At the r²SCAN+U level, Bi₂CrMnO₆ (No. 1) shows an energy above hull of 41 meV/atom, a density of 8.37 g/cm³ and a formation energy with spin-orbit coupling of -1.665 eV/atom.

According to r²SCAN+rVV10, Cl₆HIrK (No. 1) has an energy above hull of 44 meV/atom, a cohesive energy of 3.10 eV/atom, a density of 3.39 g/cm³, a formation energy with spin-orbit coupling of -1.032 eV/atom and a cohesive energy with spin-orbit coupling of 3.01 eV/atom.

Experiment gives HgK3N5O11 (Pnma) a volume of 14.87 Å³/atom (diffraction). At the DFT (r2SCAN) level, HgK₃N₅O₁₁ (No. 62) shows a volume of 14.9 Å³ per atom.

At the DFT (r2SCAN) level, SrCaMg2In4 (R-3m) shows a nearest neighbours (Mg–In) of 2.94 Å, a nearest neighbours (Ca–In) of 3.27 Å and a nearest neighbours (Sr–In) of 3.49 Å.

According to DFT (r2SCAN), AlTa₃ (No. 223) has a nearest neighbours (Ta–Ta) of 2.59 Å and a nearest neighbours (Ta–Al) of 2.90 Å.

According to DFT (r2SCAN), Gd3CuGeS7 (P63) has a hole mass (in the ab plane) of 1.1 m_e and a hole mass (along c) of 4.3 m_e.

According to DFT (r2SCAN), Al₂₈V (No. 217) has a states at the Fermi level per eV per atom of its element (V 3d) of 1.39 and a states at the Fermi level per eV per atom of its element (Al 3p) of 0.27.

According to hybrid DFT (HSE06), K₂O₁₂Ta₃W (No. 166) has a sizes of the largest moments within atomic spheres (O) of 0.15 μB.

At the DFT (r2SCAN) level, VGa2Al (I-4m2) shows an absorption of a small sphere in water (400 to 700 nm) of 7.3 μm²/μm³ and an absorption of a small sphere in water (700 to 1350 nm) of 2.0 μm²/μm³.

At the DFT (r2SCAN) level, AgCa₄Zn₃ (No. 166) shows a states at the Fermi level of 0.53 per eV per atom.

At the DFT (r2SCAN) level, ScHf6Zr (Amm2) shows a mean Bader basin volume (Sc) of 12.8 Å³, a mean Bader basin volume (Hf) of 24.5 Å³ and a mean Bader basin volume (Zr) of 21.2 Å³.

According to r²SCAN with spin–orbit coupling, Mn7ZnN2 (P4/mmm) has an orbital moments (spins along c, Zn) of -0.002 μB, an orbital moments (spins along c, N) of -0.002 μB, an orbital moments (spins along a, Zn) of -0.003 μB and an orbital moments (spins along a, N) of -0.001 μB.

According to r²SCAN+rVV10, BiCs₃Nd₂Se₆ (No. 12) has a formation energy of -1.66 eV per atom.

According to DFT (r2SCAN), AlAuCaGa (No. 36) (remark: metallic, and in good metals electrons carry most of the heat) has a bulk over shear modulus of 1.63, a longitudinal sound speed of 4.47 km/s, a transverse sound speed of 2.60 km/s, a mean sound speed of 2.88 km/s, a Debye temperature of 318 K and a minimum lattice thermal conductivity of 0.74 W/(m K).

According to r²SCAN shifted to the HSE06 gap, K₄O₁₂Pu₃Y (No. 139) has a refractive index at long wavelengths of 2.16, an electronic permittivity of 4.66, a refractive index at 589 nm of 2.35, a birefringence at long wavelengths of 0.021, a birefringence at 589 nm of 0.036 and an onset of direct absorption at 1 per μm of 2.52 eV.

According to DFT (r2SCAN), ScHf3Zr3N8 (R-3m) has a states at Fermi level with spin-orbit coupling of 0.13 per eV per atom and a cohesive energy with spin-orbit coupling of 7.06 eV/atom.

According to DFT (r2SCAN), CuInHfSeS2 (Cmcm) has a mean Bader basin volume (Cu) of 12.7 Å³, a mean Bader basin volume (In) of 27.1 Å³, a mean Bader basin volume (Hf) of 12.6 Å³, a mean Bader basin volume (Se) of 26.4 Å³ and a mean Bader basin volume (S) of 27.1 Å³.

According to r²SCAN+rVV10 shifted to the HSE06 gap, Cs2BaCeSe4 (P2/m) has a computed onset above band gap of 0.31 eV, an onset of direct absorption at 10 per μm of 2.25 eV, a direct absorption at 589 nm of 5.3 per μm and an efficiency of an ideal solar cell 0.5 μm thick by direct absorption of 20.4 %.

According to r²SCAN+rVV10, RbCH₄ (No. 62) has a plasma frequency of 2.61 eV, a rms Fermi velocity of 6.35 ×10⁵ m/s, a resistivity times mean free path of 46.2 ×10⁻¹⁶ Ω m², a lowest plasma frequency of 0.76 eV, a highest plasma frequency of 3.16 eV and a resistivity times mean free path along best axis of 31.9 ×10⁻¹⁶ Ω m².

According to hybrid DFT (HSE06), S₈Sb₃Ta (No. 166) has a computed band gap with spin-orbit coupling of 0.00 eV.

At the r²SCAN+rVV10 shifted to the HSE06 gap level, BaSrOTe (Cmcm) shows a refractive index at long wavelengths of 2.16, an electronic permittivity of 4.69, a refractive index at 589 nm of 2.28, a birefringence at long wavelengths of 0.039, a birefringence at 589 nm of 0.058 and a Abbe number of 13.

According to r²SCAN+rVV10, YIn2SnSe4 (P2/m) has a states at the Fermi level of 0.30 per eV per atom.

According to DFT (r2SCAN), Ag₂GdYb (No. 225) has a plasma frequency of 4.34 eV, a rms Fermi velocity of 4.28 ×10⁵ m/s and a resistivity times mean free path of 12.0 ×10⁻¹⁶ Ω m².

At the r²SCAN+U+rVV10 level, Br₈MnPb₃ (No. 21) shows a net magnetic moment of 0.42 μB per atom.

At the DFT (r2SCAN) level, Ca₂NbPt₃Si₄ (No. 115) shows a unscreened plasma energy of free electrons of 3.40 eV, a least unscreened plasma energy over polarisations of 1.26 eV, a lowest plasmon of 17.43 eV, a sunlight absorbed by an opaque piece of 42 %, a daylight through a 10 nm film of 22 % and a width of hyperbolic range of 0.00 eV.

At the DFT (r2SCAN) level, AuScGeS3 (Cmcm) shows a volume of 20.9 Å³ per atom.

According to DFT (r2SCAN), BaMnP₂S₈ (No. 147) has an electrons per atom (filled shells, Ba 5p) of 6.0, a band centre from the valence band top (filled shells, Ba 5p) of -12.10 eV, an electrons per atom (filled shells, Mn 3d) of 5.3, a band centre from the valence band top (filled shells, Mn 3d) of -3.35 eV, an electrons per atom (filled shells, P 3p) of 2.8 and an electrons per atom (filled shells, S 3p) of 4.6.

According to DFT (r2SCAN), Al₂Pd₂Y (No. 129) has a states at the Fermi level of 0.65 per eV per atom.

At the DFT (r2SCAN) level, VRh5 (Cmmm) shows a net magnetic moment of 0.00 μB per atom.

Experiment gives H4N2O2S (Fdd2) a density of 1.807 g/cm³. According to r²SCAN+rVV10, H₄N₂O₂S (No. 43) has a shear modulus of 12.4 GPa, a Young's modulus of 31.4 GPa, a Poisson ratio of 0.26, a density of 1.94 g/cm³, a hydrostatic bulk modulus of 21.4 GPa and a universal anisotropy index of 0.37.

At the DFT (r2SCAN) level, CrNiRh₂ (No. 47) shows a colour CIELAB (L*) of 86, a colour CIELAB (a*) of 1, a colour CIELAB (b*) of 3 and a colour CIELAB (C*) of 3.

According to DFT (r2SCAN), Ca2Pt4ZnGe3 (P-4m2) has a nearest neighbours (Pt–Ge) of 2.42 Å, a nearest neighbours (Pt–Zn) of 2.53 Å and a nearest neighbours (Ca–Pt) of 3.22 Å.